Calculated properties

* orthorhombic BaSnZr₂O₆ [Pmm2], biaxially strained by -1% in the (001) plane: r2SCAN meta-GGA electron band mass 0.83 mₑ
* zinc-blende mercury(II) selenide, biaxially strained by -1.2% in the (001) plane: PET-OMat-S (machine-learned potential) (remark: without LO-TO splitting) highest Γ-point phonon frequency 119 cm-1; vs measured: unstrained HgSe (F-43m): highest zone-centre phonon = 133 cm⁻¹ (90 K, Raman scattering)
* B1 lead monoselenide: rSCAN atomic volume 29.4 Å3/atom; vs measured: volume = 28.45 Å³/atom (120 K, diffraction)
* γ-Si3N4 [Fd-3m]: CHGNet 0.3.0 (machine-learned potential) atomic volume 8.4 Å3/atom; vs measured: Si3N4 (P63/m): volume = 10.40 Å³/atom (295 K, diffraction)
* InGaScAlSe6 [R3]: DFT (PBEsol) atomic volume 22.7 Å3/atom
* cubic MnGa₄ [Im-3m], uniaxial strain ∥ [111]: -3%: DFT (PBE) (remark: doubtful) DOS within ~0.4 eV of EF 0.356 states/eV per atom
* HfZrS4 [C2/m], C2/m order with 67% unlike pairs: PET-OMat-S+D3(BJ) (machine-learned potential) atomic volume 21.7 Å3/atom
* cubic LuIn₃ [Pm-3m], biaxially strained by -3.6% in the (001) plane: DFT (PBEsol) mass per unit volume 9.820 g/cc, avg. NN distance rNN 3.075 Å, shortest Lu–neighbor distance in the first coordination shell 3.075 Å, distance from Lu to its farthest first-shell neighbor 3.182 Å, out-of-plane strain normal to (001) 3.006 %
* t-hafnium(IV) oxide, (001)-plane biaxial strain: -1.5%, cell clamped out of plane: SCAN electron band mass 0.86 mₑ
* monoclinic Pd₃PtNi₈ [C2/m]: WC net spin moment 0.55 μ_B/atom
* orthorhombic MnCoNi₂B₂ [Fmm2]: WC DOS within ~0.2 eV of EF 0.862 states/eV per atom, spin polarisation near the Fermi level -1.19 %, max. atomic spin moment ms 2.007 Bohr magnetons
* monoclinic Ru₂GaP [P2₁], uniaxial strain ∥ [001]: -1%: DFT (PBEsol) lattice parameter a 4.735 Å, unit-cell edge length b 4.779 Å, lattice parameter c 4.756 Å, mass per unit volume 9.370 g/cc, avg. NN distance rNN 2.337 Å, shortest Ru–neighbor distance in the first coordination shell 2.295 Å